According to PBEsol, rhombohedral Zn2ScAl3O8 (R-3m, no. 166) has a lattice constant a of 5.774 Å, a lattice constant c of 14.62 Å, a density of 4.541 g/cm³ and a mean distance to the nearest neighbour of 1.939 Å.
At the PBEsol level, tetragonal hafnium(IV) silicate (P-4m2, no. 115) shows a volume of 9.9 Å³ per atom. Experimentally, HfSiO4 (I41/amd) has a volume of 10.73 Å³/atom (diffraction).
According to r2SCAN, tetragonal KNa2LiO2 (I4mm, no. 107) has a mean electron mass of 0.42 electron masses.
According to PBE+D3(BJ), trigonal Hf3SnSe8 (P-3m1, no. 164) ((0001) plane strained biaxially by +1.6%) has a strain normal to the (0001) plane of -1.127 %.